DFT results

| crystal | symmetry | system | method | remark | result | measured |
|---|---|---|---|---|---|---|
| Cr2Ta5 | R-3m | (0001) biaxial strain, ε = +1.5% | WC | - | mean density of states in a window of roughly ±0.2 eV centred on E_F 1.056 states/eV per atom | - |
| IrSe2 | P4_2/mnm | - | SCAN | - | volume per atom 20.2 Å^3/atom | IrSe2 (Pnma): volume = 19.35 Å³/atom (diffraction) |
| PdPb2O3 | Immm | - | r2SCAN | - | D_calc 10.06 g/cm³; average distance from each atom to its closest neighbor 2.193 angstrom; a-axis length 3.582 angstrom; unit-cell parameter b 4.044 angstrom; cell length c 12.96 angstrom; average distance from the Pb site to its 7 nearest neighbors 2.654 angstrom | - |
| Co6BGe2 | P-62m | - | PET-OMat-S (machine-learned potential) | - | lowest zone-center optical phonon frequency (negative if imaginary) 104.5 cm⁻¹ | - |
| In7PBi4Sb2 | R3m | - | LDA | - | mean density of states in a window of roughly ±0.4 eV centred on E_F 0.122 states/eV per atom | - |
| C12H6Se6 | C2/c | - | HSE06+D3(BJ) | - | average electron effective mass 1.45 m_e | - |
| C22H32Se4 | P-1 | - | r2SCAN+D3(BJ)-ATM | - | computed direct gap E_g,dir 1.716 eV | - |
| Mn2Sc | Fd-3m | - | MACE-MPA-0 (machine-learned potential) | - | longitudinal sound velocity v_l (polycrystalline) 5.773 km/s; aggregate shear-wave velocity V_S 2.669 km/s; θ_D from elastic constants 370.1 K | - |
| GaCd2LiSe4 | I-4 | - | PBEsol | - | lowest zone-center optical phonon frequency (negative if imaginary) 48.46 cm⁻¹ | - |
| BiZnBaNa | F-43m | - | MACE-MPA-0 (machine-learned potential) | - | lowest zone-center optical phonon frequency (negative if imaginary) 62.36 cm⁻¹ | - |
| C17Fe5PtO16 | P-1 | - | HISS | - | computed direct gap E_g,dir 2.796 eV | - |
| Ba2Sr2Se3Te | Pmmm | - | r2SCAN | doubtful | average electron effective mass 0.40 m_e | - |
| anticotunnite Li2O | - | external pressure of 4 GPa | r2SCAN | - | hole effective mass (harmonic mean over directions) 1.540 m_e | - |
| PtVNb2 | P4_2/mmc | NSP calculation | LDA | doubtful: it includes the strain energy of another functional's geometry | energy relative to the ferromagnetically initialized configuration -0.30 meV per V atom | - |
| Ga2CuHf | Cmcm | - | PBEsol | - | lowest zone-center optical phonon frequency (negative if imaginary) 83.20 cm⁻¹ | - |
| V4Ir4Zn3Cu | I4mm | - | r2SCAN-L | - | mean density of states in a window of roughly ±0.4 eV centred on E_F 0.418 states/eV per atom | - |